First-principles data

Q: What does PBE+U give for the strontium europium tin phosphide Sr$_{11}$Eu$_3$Sn$_3$P$_{12}$ (R3)?
A: The largest on-site spin moment is 6.730 μB.

Q: What does r2SCAN give for thortveitite-type dimanganese diphosphate (-1% equibiaxial strain in (100))?
A: The largest on-site spin moment is 4.566 μB.

Experiment gives unstrained NaMnO2 (P-1) an ordered moment of 2.92 μB (for Mn, neutron powder diffraction).
Task: estimate the vdW-DF result for sodium manganese(III) oxide (P$\bar{1}$) (uniaxial strain ε = +1% along [001]).
Answer: largest on-site spin moment 3.462 μB

Q: What does r2SCAN give for the manganese bismuth bromide Mn$_2$BiBr (P3m1) (lattice parameters set to Mn$_2$BiCl values)?
A: The largest on-site spin moment is 4.225 μB.

Task: estimate the PBEsol result for the lanthanum titanium aluminum oxide LaTiAl$_2$O$_6$ (I$\bar{4}$2m) (pressurized to 1.5 GPa).
Answer: largest on-site spin moment 1.031 μB

Task: estimate the r2SCAN result for the silver nickel hafnium fluoride AgNiHfF$_7$ (Cmcm).
Answer: largest on-site spin moment 1.790 μB

Task: estimate the PBE result for the rhenium iron carbide Re$_2$Fe$_3$C (P4$_1$2$_1$2).
Answer: largest on-site spin moment 1.590 μB

Q: What does r2SCAN give for the thallium titanium manganese oxide Tl$_2$Ti$_3$MnO$_9$ (C2/m)?
A: The largest on-site spin moment is 2.860 μB.

Q: What does PBE give for the barium chromium iridium germanide Ba$_2$Cr$_2$Ir$_4$Ge$_3$ (Cmcm)?
A: The largest on-site spin moment is 2.580 μB.

Q: What does PBE+U give for Na3MnCPO7 (P21/m) (-2% uniaxial strain along [001])?
A: The largest on-site spin moment is 4.633 μB.

Task: estimate the PBE+U result for the rubidium manganese zinc fluoride RbMnZn$_3$F$_9$ (P$\bar{6}$c2).
Answer: largest on-site spin moment 4.680 μB

Task: estimate the r2SCAN result for the cobalt hafnium oxide Co$_2$HfO$_4$ (P4$_1$).
Answer: largest on-site spin moment 2.650 μB